DFT results

- Ga<sub>2</sub>CoBr<sub>6</sub>Cl<sub>2</sub> in C2/m: hybrid DFT (HSE06) calculated lowest direct bandgap 3.75 eV
- bismuth manganese iron oxide (Bi<sub>2</sub>MnFeO<sub>6</sub>) in P1: r2SCAN+U m* of holes at 2° from the normal to (001) 0.68 m0, hole mass 21° off the a-axis 6.2 m0, hole effective mass at 21° from the b axis 9.9 m0
- Ti2VSn in Ama2: DFT (r2SCAN) net spin moment 0.00 μB per atom
- TaRhAl<sub>2</sub> intermetallic in P4/mmm: DFT (r2SCAN) DOS at E<sub>F</sub> 0.30 per eV per atom
- magnesium zinc bromide (MgZnBr<sub>4</sub>) in C2/m: r2SCAN+rVV10 electron effective mass along b 0.30 m0, effective electron mass at 16° to the c direction 0.36 m0, m<sub>e</sub>* at 16° from the (100) plane normal 0.62 m0
- thallium strontium zinc fluoride (Tl<sub>4</sub>SrZn<sub>3</sub>F<sub>12</sub>) in Im-3m: r2SCAN shifted to the HSE06 gap static index of refraction (electronic only) 1.77, optical dielectric constant 3.13, RI at 589 nm 1.80, Abbe's number 35, direct absorption edge (α = 1 μm⁻¹) 5.38 eV, calculated onset–gap separation (E<sub>onset</sub> − E<sub>gap</sub>) 0.11 eV
- Ti<sub>5</sub>TaRu<sub>6</sub> intermetallic in Immm: DFT (r2SCAN) mean Bader atomic volume of titanium 9.2 Å^3, mean Bader atomic volume of tantalum 13.2 Å^3, mean Bader atomic volume of ruthenium 19.4 Å^3
- MnH2Br4 in P-1: hybrid DFT (HSE06) calculated lowest direct bandgap 4.23 eV
- LaPdPt<sub>2</sub> intermetallic in P4/mmm: DFT (r2SCAN) ρ × λ (worst axis) 21.0 ×10⁻¹⁶ Ω m²
- sodium magnesium thorium telluride (Na<sub>2</sub>MgThTe<sub>4</sub>) in P2/m: r2SCAN+rVV10 average partial charge on sodium by Bader partitioning 0.85 e, average partial charge on magnesium by Bader partitioning 1.65 e, average partial charge on thorium by Bader partitioning 2.07 e, average partial charge on tellurium by Bader partitioning -1.36 e
- La<sub>2</sub>In<sub>2</sub>Sn intermetallic in C2/m: DFT (r2SCAN) V/N 30.9 Å^3/atom
- sodium strontium manganese hydride (NaSrMnH<sub>6</sub>) in F-43m: DFT (r2SCAN) average partial charge on sodium by Bader partitioning 0.86 e, average partial charge on strontium by Bader partitioning 1.53 e, average partial charge on manganese by Bader partitioning 0.88 e, average partial charge on hydrogen by Bader partitioning -0.55 e
- YPtZn intermetallic in Cmcm: DFT (r2SCAN) plasma energy 4.98 eV, Fermi-surface rms average of v<sub>F</sub> 6.25 ×10⁵ m/s, bulk resistivity × electron mean free path 13.8 ×10⁻¹⁶ Ω m², minimum unscreened plasma frequency 3.85 eV, maximum plasma energy ħω_p 6.14 eV, ρλ product along the best axis 10.7 ×10⁻¹⁶ Ω m²
- MgH<sub>2</sub>Se<sub>2</sub>O<sub>8</sub> in P2<sub>1</sub>/c: hybrid DFT (HSE06) calculated lowest direct bandgap 5.76 eV, calculated band gap with SOC 5.77 eV
- Ag<sub>4</sub>SiSe<sub>4</sub> in Cm: hybrid DFT (HSE06) calculated E<sub>gap</sub> 0.96 eV
- Hf<sub>4</sub>Zn<sub>3</sub>Ga intermetallic in Pmmm: DFT (r2SCAN) average partial charge on hafnium by Bader partitioning 1.01 e, average partial charge on zinc by Bader partitioning -0.95 e, average partial charge on gallium by Bader partitioning -1.21 e
- LiSr2InB4O10 in P21/c: r2SCAN shifted to the HSE06 gap static index of refraction (electronic only) 1.68, optical dielectric constant 2.83, RI at 589 nm 1.70, zero-frequency electronic birefringence Δn(0) 0.076, birefringence at 589 nm 0.079, Abbe's number 65
- Y5BiTe4 in I4/mmm: r2SCAN+rVV10 rigidity modulus 28.4 GPa, Young's modulus 74.7 GPa, Poisson ratio (ν) 0.31, D<sub>calc</sub> 6.58 g/cm3, bulk modulus of elasticity 66.7 GPa, elastic anisotropy index Aᵁ 4.2
- rhodium bismuth sulfide (Rh<sub>7</sub>Bi<sub>4</sub>S<sub>4</sub>) in C2/m: DFT (r2SCAN) (remark: metallic, and in good metals electrons carry most of the heat) B/G 3.79, longitudinal sound velocity 4.14 km/s, transverse acoustic velocity 1.83 km/s, average acoustic velocity 2.06 km/s, characteristic Debye temperature Θ 229 K, minimum lattice thermal conductivity 0.60 W/(m K) [experiment: Debye temperature 196 K (monoclinic, single crystal, calorimetric, low-temperature specific heat)]
- MgCa<sub>4</sub>Si<sub>2</sub>N<sub>6</sub> in Fddd: r2SCAN shifted to the HSE06 gap real part of the refractive index for E ∥ a at 589 nm 2.18, refractive index along the b axis at 589 nm 2.20, index of refraction for c-polarized light (589 nm) 2.21
- C<sub>5</sub>H<sub>8</sub>BrCuF<sub>2</sub>NO<sub>2</sub> in P2<sub>1</sub>/m: r2SCAN+rVV10 size of the Cu NMR quadrupolar coupling C<sub>Q</sub> 113 MHz, highest Cu NQR frequency 59.1 MHz, principal EFG component V<sub>zz</sub> at the O site -12.8 ×10²¹ V/m², η<sub>Q</sub>(O) 0.74, size of the O NMR quadrupolar coupling C<sub>Q</sub> 7.90 MHz, highest O NQR frequency 2.18 MHz
- V<sub>8</sub>Pt intermetallic in I4/mmm: DFT (r2SCAN) rigidity modulus 65.2 GPa, Young's modulus 177 GPa, Poisson ratio (ν) 0.36, D<sub>calc</sub> 8.31 g/cm3, bulk modulus of elasticity 212 GPa, elastic anisotropy index Aᵁ 0.18
- Cs<sub>5</sub>Tl<sub>9</sub> intermetallic in P-62m: DFT (r2SCAN) Tl 6s PDOS at E<sub>F</sub> (states/eV/Tl atom) 0.061, Tl 6p PDOS at E<sub>F</sub> (states/eV/Tl atom) 0.55
- Ga<sub>2</sub>YBO<sub>6</sub> in C2/c: DFT (r2SCAN) B 2p electron count per atom (filled states) 1.0, normalized first moment of the occupied B 2p projected density of states about the VBM -4.91 eV, O 2p electron count per atom (filled states) 4.9, normalized first moment of the occupied O 2p projected density of states about the VBM -2.28 eV
- NiAu<sub>3</sub> intermetallic in I4/mmm: DFT (r2SCAN) mean Bader atomic volume of nickel 11.4 Å^3, mean Bader atomic volume of gold 17.3 Å^3
- Mg<sub>3</sub>Ga<sub>2</sub> intermetallic in R-3c: DFT (r2SCAN) imaginary part of the interband dielectric function at 0.5 eV 106, imaginary part of the interband dielectric function at 0.75 eV 42, imaginary part of the interband dielectric function at 1 eV 21, imaginary part of the interband dielectric function at 1.25 eV 15, imaginary part of the interband dielectric function at 1.5 eV 12, imaginary part of the interband dielectric function at 2 eV 58
- potassium copper gold bromide (KCuAuBr<sub>6</sub>) in P1: r2SCAN+rVV10 shifted to the HSE06 gap n(589 nm) at 42° from the a axis 1.70, n(589 nm) at 49° from the a axis 2.95, refractive index at 589 nm at 42° to the c axis 3.54
- manganese gallium vanadium selenide (Mn<sub>2</sub>GaV<sub>2</sub>Se<sub>8</sub>) in Imm2: DFT (r2SCAN) K<sub>0</sub> 51 GPa
- rubidium cadmium manganese chloride (RbCdMnCl<sub>5</sub>) in C2/c: r2SCAN+U+rVV10 shortest Mn–Cl distance 2.36 Å, shortest Cd–Cl distance 2.51 Å, shortest Rb–Cl distance 3.19 Å
- BaCuSe<sub>2</sub>O<sub>6</sub> in Pmn2<sub>1</sub>: r2SCAN+U mean combined spin moment of each Cu atom and the polarization it induces 1 Bohr magnetons
- barium zinc tin sulfide (Ba<sub>2</sub>ZnSnS<sub>5</sub>) in Cmc2<sub>1</sub>: hybrid DFT (HSE06) calculated lowest direct bandgap 1.48 eV, calculated band gap with SOC 1.47 eV, calculated smallest direct gap including spin–orbit coupling (SOC) 1.47 eV
- lithium lead nickel oxide (LiPb<sub>2</sub>NiO<sub>6</sub>) in P1: r2SCAN+U ΔE<sub>f</sub> -1.21 eV atom⁻¹